Formula	Space group	Method	Remark	Formation energy [eV per atom]	measured
Na2ZnSiS4	I-4, No. 82	PET-OMAD-S (machine-learned potential)	-	-0.97	-
ScAg5Si	P4/mmm, No. 123	PBEsol+SOC	doubtful: it includes the strain energy of another functional's geometry	0.01	-
AgBiO2	C2/m, No. 12	SevenNet-l3i5 (machine-learned potential)	-	-0.79	-
lead(II) metavanadate	P-31m, No. 162	HSE	-	-2.06	PbV2O6 (Pnma): formation enthalpy -1842 kJ/mol (room-temperature solution calorimetry)
BaZn2AlSn	I4mm, No. 107	r²SCAN	-	-0.37	-
TaRhCu2	I4/mmm, No. 139	vdW-DF	-	-0.13	-
SnGe2O6	P-31m, No. 162	r2SCAN+D3(BJ)	-	-1.87	-
MgRh2In	Fm-3m, No. 225	RPA@r2SCAN	-	-0.58	-
Al4Pb	I4/m, No. 87	mBEEF	-	0.20	-
ordered Ti3RuZn1.5Cd0.5	I4mm, No. 107	AM05	doubtful: it includes the strain energy of another functional's geometry	-0.32	-
PoAl2S4	I4/m	r²SCAN	-	-0.94	-
KScS2	P-3m1, No. 164	SCAN	-	-2.06	-
ordered Sn0.75Ge0.25	Fm-3m, No. 225	PET-OMat-S (machine-learned potential)	-	0.15	-
W2Ru3Ir3	Amm2	HSE	-	-0.36	-
TaSn2	I4/mcm, No. 140	vdW-DF-cx	doubtful: it includes the strain energy of another functional's geometry	-0.06	-
YScAg4	Cmmm, No. 65	optB88-vdW	doubtful: it includes the strain energy of another functional's geometry	-0.35	-
RhTaO4	I41md	r2SCAN+rVV10	-	-2.22	-
Rb4OSe	P4/mmm, No. 123	r²SCAN	-	-1.09	-
Cu6In2N	Fm-3m, No. 225	HSE	doubtful: it includes the strain energy of another functional's geometry	0.21	-
Hf2Si	P63/mmc	rSCAN	doubtful: it includes the strain energy of another functional's geometry	-0.50	Hf2Si (I4/mcm): formation enthalpy -188.3 kJ/mol, or -0.6505 eV/atom
ordered Mg0.2Zn0.8Se0.8Te0.2	Imm2, No. 44	TM	doubtful: it includes the strain energy of another functional's geometry	-0.65	-
K2AlH5	P4/mmm, No. 123	N12	-	-0.09	-
RbBaSb	F-43m	r²SCAN	-	-0.92	-
HfMnAu4	P4/mmm, No. 123	vdW-DF	doubtful: it includes the strain energy of another functional's geometry	-0.28	-
Rb2PbSe2O8	R-3m, No. 166	DFT-LDA	-	-1.31	-
Rb2NaAgTiTe4	C222	GGA-PBEsol	-	-0.78	-
Pb6HgS6Se	R3m, No. 160	r²SCAN	-	-0.44	-
SrCa3Rh4Sn4	I4mm	HSE	-	-0.77	-
Rb2PbAs2	Ibam, No. 72	r²SCAN	-	-0.42	-
In2GaNAs2	P3m1	HSE	-	-0.11	-
chalcopyrite BeSiAs2	-	r²SCAN	-	-0.30	-
HfTaTi2N4	I4/mmm, No. 139	r²SCAN	-	-1.70	-